First-principles data

| Compound | Symmetry | System | Method | Remark | Result | experiment |
|---|---|---|---|---|---|---|
| GaBi | P4/nmm | cadmium incorporated on the gallium sublattice, x_Cd = 12.5% | DFT-LDA | - | D(E) averaged from about 0.4 eV below to about 0.4 eV above E_F 0.407 states/eV per atom | - |
| Ta2NbN3 | P-62m | Sb substituting for Nb, 1 in 6 | MACE-MPA-0 (machine-learned potential) | - | substitution energy 5.64 eV | - |
| AgCu₂(101̄0) slab | P3̄m1 | film 11.7 angstroms in thickness | DFT (PBEsol) | - | work function Φ 4.60 eV | - |
| Ni2TlS2 | I4/mmm | - | DFT (PBEsol) | - | D(E) averaged from about 0.4 eV below to about 0.4 eV above E_F 0.915 states/eV per atom | - |
| MnCoFe₃Ni₃ | P4̄m2 | - | PET-OMat-S (machine-learned potential) | - | average volume per atom 11.2 Å³/atom | - |
| AgCuAl₃ | P3m1 | neutral antisite copper on the silver sublattice, 30-site supercell, all Δμ = 0 relative to the elemental phases | DFT (PBEsol) | - | ΔE_f -0.42 eV | - |
| TaWS₄ | P6̄m2 | neutral missing sulfur atom (next to 3 Ta), 24-atom simulation cell | WC | - | D(E) averaged from about 0.4 eV below to about 0.4 eV above E_F 0.247 states/eV per atom | - |
| zincblende MgSe(110) slab | F4̄3m | film 6.3 angstroms in thickness | HSE06@PBE | - | EA 3.06 eV | - |
| Au₃Ag(010) slab | C2/m | film 5.7 angstroms in thickness | PW91 | - | calculated energy gap 0.00 eV | - |
| InSb₃Se₂Te₄ | Pm | 2D form, 1L | PBE+D3(BJ) | - | cleavage energy E_cl 0.48 J/m2 | - |
| rock-salt CsCl | Fm-3m | (110) surface, 7.3 Å film | HSE06 hybrid DFT | - | calculated energy gap 5.10 eV | bulk CsCl (Pm-3m): band gap = 8.2 eV |
| BaPtSi₃ | I4mm | - | r2SCAN meta-GGA | - | cell parameter a 4.429 Å; c lattice constant 10.05 Å | a = 4.409 Å (X-ray powder diffraction) |
| InSb | - | (101̄0)-oriented slab, around 12 angstroms thick, outermost antimony swapped out for phosphorus | r2SCAN meta-GGA | - | calculated energy gap 0.69 eV | - |
| Nb₂Ru₃Co₃ | P4̄m2 | - | DFT (PBEsol) | - | D(E) averaged from about 0.4 eV below to about 0.4 eV above E_F 1.080 states/eV per atom | - |
| NbWSe4 | Pmmn | sheet, 1 layer | DFT (PBE) | - | work function Φ 5.38 eV | - |
| stannite Cu₂HgGeS₄ | I4̄2m | indium incorporated on the mercury sublattice, 1-in-4 doping, with +1.5% equibiaxial strain parallel to (001) | DFT (PBEsol) | - | cell parameter a 5.539 Å; c lattice constant 10.29 Å; average distance from the dopant site to its 4 nearest neighbors 2.536 Å; lattice volume change on a per-atom basis 0.438 % | - |
| KRbMg₄As₂S₂ | C222 | - | mBJ | doubtful | direction-averaged hole mass m_h (harmonic mean) 4.707 mₑ | - |
| InBiGaAlSb₄(100) slab | I4̄ | film 15.9 angstroms in thickness | r2SCAN meta-GGA | doubtful: the cell's symmetry or starting geometry may have kept it from a lower structure | valence band maximum below the vacuum level 4.63 eV | - |
| Sr₃SnHfTiO₉ | Amm2 | - | DFT (PBEsol) | - | formation enthalpy -3.02 eV/atom | - |
| orthorhombic SrZrO₃(001) slab | Pnma | film 5.8 angstroms in thickness | r2SCAN meta-GGA | - | EA 1.67 eV | - |
| Mg₂ZnO₃(101̄0) slab | P3̄m1 | film 5.2 angstroms in thickness | rigid-ion Morse (force field) | - | surface energy per unit area 2.55 J/m2 | - |
| In₂Ga₆Te₃Se₅ | P3m1 | - | PBE+rVV10L | - | calculated widest DOS gap near the Fermi level E_F 0.297 eV; calculated E_gap (HOMO-LUMO) 0.297 eV | - |
| Mg₂Ti₃SnO₁₀ | Cm | - | DFT (PBEsol) | doubtful: it includes the strain energy of another functional's geometry | formation enthalpy -2.81 eV/atom | - |
| Ta5NbC6 | C2/m | (100) surface, 9.4 Å film | r2SCAN meta-GGA | - | D(E) averaged from about 0.2 eV below to about 0.2 eV above E_F 0.340 states/eV per atom | - |